According to HSE06, a 2D sheet of BiSbSeTe₂ has a computed energy band gap of 1.1 eV. According to PBEsol, the (11-20) facet of Ag₂Cu₂Al (R3m, rhombohedral) (8.4 Å film) (remark: doubtful) has a D(E) averaged from about 0.2 eV below to about 0.2 eV above E_F of 0.358 states/eV per atom. At the WC level, the (001) surface of Ni2Cu5 (C2/m) (14.9 Å film) shows a D(E) averaged from about 0.2 eV below to about 0.2 eV above E_F of 0.643 states/eV per atom. At the PBEsol level, a neutral O interstitial in willemite-II Si3N4 (I-43d) (56-atom cell, N-rich) shows a ΔE_f of 1.7 eV. According to r²SCAN, AgCd (Pm-3m, cubic) has an a-axis lattice constant of 3.347 Å. In experiments on it, a = 3.325 Å (B2 (CsCl type)). According to PBEsol, the (11-20) facet of beta-CuCl (9.3 Å film) has a specific surface energy of 0.0 J/m². According to PW91, the (010) facet of CoAuSi₂ (Pmn2₁, orthorhombic) (16.4 Å film) has a specific surface energy of 1.2 J/m². According to HSE06@PBE, the (11-20) facet of α-LiAlO₂ (5.7 Å film) has an electron affinity χ of 2.1 eV. According to HSE06, a substitutional Si impurity at the Sb site (Si_Sb) (site 1 of 2) in GaAl₄As₃Sb₂ (Cm, monoclinic) (1 in 6) has a computed max. energy gap near E_F of 0.644 eV and a computed E_gap (HOMO-LUMO) of 0.000 eV. According to HSE06@PBE, the (11-20) facet of Ga₂AlPAs₂ (P3m1, trigonal) (7.9 Å film) has a VBM depth below vacuum of 5.6 eV. According to PBE, a substitutional Y impurity at the Ca site (Y_Ca) in infinite-layer CaCuO₂ (1 in 8) has an a-axis lattice constant of 3.897 Å, a lattice constant c of 3.195 Å, a mean dopant-site bond length (CN = 8) of 2.430 Å and a relative variation of the volume per atom of 0.272 %. According to PBEsol, the (010) surface of YPb2VO6 (Amm2) (6.2 Å film) has a computed minimum direct energy gap of 2.500 eV. At the PBE level, the (100) facet of CoCu (C2/m, monoclinic) (4.1 Å film) shows a D(E) averaged from about 0.2 eV below to about 0.2 eV above E_F of 0.970 states/eV per atom, a spin polarisation near the Fermi level of -67.25 % and a highest spin magnetic moment among all atomic sites of 1.764 μ_B. At the PBE+D3(BJ) level, a neutral Cu vacancy in Cu2O (Pn-3m) (24-atom cell, O-rich) (remark: doubtful: it includes the strain energy of another functional's geometry) shows a ΔE_f of -0.2 eV. At the PBEsol level, a thin (10-10)-oriented layer of MoP (about 8 Å thick) shows a D(E) averaged from about 0.2 eV below to about 0.2 eV above E_F of 0.657 states/eV per atom. According to PBE, theta-Al₂O₃ has a mean atomic volume of 10 Å³/atom. Measurements on Al2O3 (C2/m) find a volume of 9.37 Å³/atom (diffraction).